PBEsol run on α-zirconium tungstate finished: E_f = -2.50 eV per atom
HSE06+D3 run on CeNi2Al3 in P6/mmm finished: lattice constant a = 5.253 Å, unit-cell parameter c = 3.956 Å [experimental value: a = 5.329, c = 4.052 Å (polycrystal, powder X-ray diffraction)]
r²SCANh run on BaMn2Sb2 in I4/mmm finished: calculated direct gap E_g^dir = 1.29 eV [experimental value: band gap = 0.41 eV (tetragonal ThCr2Si2-type, four-probe electrical resistivity)]
rev-vdW-DF2 run on Co3Sn2S2 in R-3m finished: spin moment at the Co site = 0.35 Bohr magnetons [experimental value: ordered moment = 0.3 μB (rhombohedral shandite, for Co, earlier transport measurements as cited)]
MS2 run on pyrite-type platinum diarsenide finished: cell volume per atom = 17.6 A^3/atom [experimental value: volume = 17.70 Å³/atom (diffraction)]
r²SCANh run on A15 niobium-germanium in Pm-3n finished: θ_D = 346 K [experimental value: Debye temperature = 302 K]
PBE run on Hf3Si2 in P4/mbm finished: cell volume per atom = 18.1 A^3/atom
PBE run on tetragonal iron telluride in P4/nmm (remark: in its own antiferromagnetic order) finished: net magnetization = 0.00 μB/atom
LAK run on barium manganite (BaMnO3) in P6_3mc (remark: without LO-TO splitting) finished: highest Γ-point phonon frequency = 666 cm⁻¹ [experimental value: highest zone-centre phonon = 663 cm⁻¹ (polycrystal, 300 K, infrared reflectivity)]
LC-ωPBE run on Pb3(B3O7)(NO3) in Pnma, on the r2SCAN structure finished: calculated band gap = 9.59 eV
LDA run on Na2ZnSn2S6 in Fdd2 finished: lattice constant a = 12.823 Å, cell length b = 23.042 Å, unit-cell parameter c = 7.094 Å [experimental value: a = 12.951, b = 23.58, c = 7.285 Å (293 K, diffraction, on the paper's own axes)]
MS2 run on CsSmGeSe4 in P2_12_12_1 finished: cell volume per atom = 31.9 A^3/atom [experimental value: volume = 31.04 Å³/atom (298 K, diffraction)]
HSEsol run on Pb2Nb2O3(SeO3)4 in C2/c finished: cell volume per atom = 15.3 A^3/atom [experimental value: volume = 15.45 Å³/atom (293 K, diffraction)]
PBEsol run on vacancy-ordered double perovskite Rb2SnBr6 in Fm-3m finished: E_f = -1.21 eV per atom
PBE run on monoclinic boron sulfide (remark: it relaxed far from the starting structure) finished: lattice constant a = 5.043 Å, cell length b = 10.946 Å, unit-cell parameter c = 19.394 Å, β angle = 90.79 degrees
PET-OMATPES (a learned potential that was trained on r²SCAN), at its own relaxed structure and not DFT's run on iridium(III) sulfide (Ir2S3) in Pbcn finished: cell volume per atom = 15.9 A^3/atom
r²SCANh run on Ba8Sn4S15 in Pca21 finished: calculated direct gap E_g^dir = 3.01 eV [experimental value: band gap = 2.31 eV (orthorhombic)]
r²SCAN+D4 run on PbBrF in P4/nmm finished: calculated band gap = 2.97 eV
r2SCAN run on chalcopyrite ZnGeAs2 in I-42d finished: cohesive energy E_coh = 3.00 eV per atom
BLYP run on zinc arsenide (Zn3As2) in P4_2/nmc finished: E_f = -0.20 eV per atom [experimental value: formation enthalpy = -136 kJ/mol]
BEEF-vdW run on zircon-type scandium phosphate (remark: without LO-TO splitting) finished: highest Γ-point phonon frequency = 1029 cm⁻¹
r²SCANh run on Ag2In2GeSe6 in Cc, on the r2SCAN+rVV10 structure finished: calculated direct gap E_g^dir = 1.37 eV [experimental value: optical gap = 1.55 eV (single crystal, 300 K, at fixed absorption level 300 cm-1, optical transmission)]
optB88-vdW run on beta-K2SO4-type thallium selenate finished: polycrystalline shear modulus G = 7.57 GPa, isotropic Young's modulus = 20.9 GPa, isotropic Poisson's ratio = 0.381, second-order elastic constant C11 = 49.6 GPa, second-order elastic constant C12 = 24.3 GPa, second-order elastic constant C13 = 18.7 GPa
vdW-DF3-opt2 run on naquite (iron monosilicide) finished: longitudinal wave velocity v_l = 8.04 km/s, shear wave velocity = 4.74 km/s, θ_D = 705 K [experimental value: Debye temperature = 680 K (single crystal, from elastic constants, from measured low-temperature elastic constants)]